Calculated properties

vdW-DF2 predicts that Cd6MgMnS4Se4 (P2/m, no. 10) has an electronic DOS in a window of about ±0.4 eV centered on the Fermi energy of 0.142 states/eV per atom, a spin polarisation in the vicinity of the Fermi level of 52.75 %, a maximum site-projected spin moment of 4.163 μB and a mixing energy relative to Cd3MnS2Se2 and Cd3MgS2Se2 in the R-3m structure of -2.844 meV/atom.
HISS gives the (0001) surface of VPd3 (P63/mmc) (6.6 Å film) (remark: doubtful: the cells may be in different spin or electronic states, so their differences needn't come from the stated change) a total magnetic moment per atom of 0.67 μ_B/atom.
r²SCAN predicts that Na at the Pd position (NaPd) in B20 PdAl (site fraction 1/16) has an electronic DOS in a window of about ±0.4 eV centered on the Fermi energy of 0.236 states/eV per atom.
GGA-PBEsol predicts that a neutral Al-on-Au antisite in BaAuAl2Ge (I4mm) (25-atom cell) has an electronic DOS in a window of about ±0.4 eV centered on the Fermi energy of 0.312 states/eV per atom.
SCAN gives a sheet of Tl2ReBr6 (C2/m) (1 layer) (remark: not the ground state) a total magnetic moment per atom of 0.33 μ_B/atom.
r²SCAN predicts that a 2D slab of Sn2NiF6 (P-3, no. 147) (1-layer-thick film) has a direction-averaged hole mass mh (harmonic mean) of 4.711 m₀ and a maximum site-projected spin moment of 1.751 μB.
GGA-PBEsol gives Ce3FeAlS7 (P63, no. 173) a lattice constant a of 9.612 Å and a unit-cell parameter c of 6.001 Å.
GGA-PBEsol predicts that Cd at the Ag position (CdAg) (site 1 of 2) in Ag2HgGeTe4 (I-4, no. 82) (site fraction 1/8) has a ΔE_sub of -0.30 eV.
LDA predicts that SrZrAs2O8 (C2/m, no. 12) has a calculated maximum bandgap in the neighbourhood of the Fermi energy of 3.558 eV and a calculated E_gap (HOMO-LUMO) of 3.558 eV.
vdW-DF2 predicts that a neutral native Ga interstitial (Ga_i) in In2GaAlP4 (Amm2, no. 38) (cell size N_atoms = 32) has a calculated E_gap (HOMO-LUMO) of 0.000 eV.
LDA predicts that Au3Ag3Al2 (P-62m, no. 189) has an electronic DOS in a window of about ±0.4 eV centered on the Fermi energy of 0.220 states/eV per atom.
MACE-MPA-0 (machine-learned potential) gives YMnSiN (P4/nmm, no. 129) a min. optical phonon freq. at Γ (imag. as negative) of 119.0 cm⁻¹.
PET-OMat-S (machine-learned potential) gives BaZn2Bi2 (P-3m1, no. 164) a formation energy per atom of -0.32 eV atom⁻¹.
r2SCAN+SOC gives C at the N position (CN) in La6Sn2NO (Fm-3m, no. 225) (site fraction 1/4) a ΔE_sub of 2.38 eV.
r2SCAN+rVV10 predicts that the (101) surface of IrCoGe4 (P4/mmm, no. 123) (10.0 Å thick layer) has a WF of 4.92 eV.
r²SCAN predicts that a neutral Ni vacancy (VNi) (next to 3 Mo, 2 Ni and 5 Si) in MoNi2Si3 (Pmc21, no. 26) (cell size N_atoms = 24) has an electronic DOS in a window of about ±0.4 eV centered on the Fermi energy of 0.274 states/eV per atom.
GGA-PBEsol predicts that the (10-10) surface of YNiIn (P-62m, no. 189) (12.7 Å thick layer) has a calculated band gap Eg of 0.00 eV.
HSEsol predicts that the (10-10) surface of dihafnium silicide (P-62m, no. 189) (18.8 Å thick layer) has an electronic DOS in a window of about ±0.2 eV centered on the Fermi energy of 0.441 states/eV per atom.
GGA-PBEsol predicts that Ga substituting for B in YbBO3 (R-3c) (1 in 8) (remark: 4f levels left out) has a calculated maximum bandgap in the neighbourhood of the Fermi energy of 4.664 eV and a calculated E_gap (HOMO-LUMO) of 4.664 eV.
r²SCAN predicts that the (110) surface of TiMnAl2 (P4/mmm, no. 123) (5.9 Å thick layer) has a surface energy γ of 1.71 J/m².
TM gives Zn2PBr (I-42d, no. 122) a calculated maximum bandgap in the neighbourhood of the Fermi energy of 1.971 eV and a calculated E_gap (HOMO-LUMO) of 1.971 eV.
GGA-PBEsol gives GaPt3Ag12 (Im-3m) a cell volume per atom of 16.1 Å3/atom.
LDA gives the (010) surface of PtCu2Al (C2/m, no. 12) (6.9 Å thick layer) a WF of 4.38 eV.
HSE06+D3 gives a sheet of ZrSe2 (R-3m) (3 layers) a calculated band gap Eg of 1.01 eV. In the lab, ZrSe2 (P-3m1) shows a band gap of 1.1 eV (film, doped, 1 layer, 300 K, ARPES).
GGA-PBEsol predicts that the (110) surface of MgYPdAu (F-43m, no. 216) (7.2 Å thick layer) has a surface energy γ of 1.09 J/m².
r2SCAN+rVV10 gives RuNi4 (I4/m) an electronic DOS in a window of about ±0.2 eV centered on the Fermi energy of 1.365 states/eV per atom.
HSE predicts that lanthanum monogermanide (Cmcm, no. 63) has a calculated band gap Eg of 0.00 eV. As measured, LaGe (Pnma) has a band gap of 0 eV (metallic, no gap).
HSE predicts that the (110) surface of Ag2HgGeS2Te2 (Fmm2, no. 42) (9.0 Å thick layer) (remark: doubtful: the cells may differ in a second way, such as a distortion that only some of them made, so their differences needn't come from the stated change) has an IP of 5.57 eV.
PET-OMAD-S (machine-learned potential) gives the (010) surface of CsHgBrI2 (P21/m, no. 11) (13.4 Å thick layer) a surface energy γ of 0.05 J/m².
GGA-PBEsol gives BiSb7P6Se2 (Cm, no. 8) a cell volume per atom of 23.5 Å3/atom.
optPBE-vdW gives the (001) surface of SnGe (Pmma, no. 51) (6.2 Å layer with hydrogen surface passivation) an IP of 5.10 eV.
TM predicts that a 2D slab of VTeSe4 has an IP of 5.01 eV.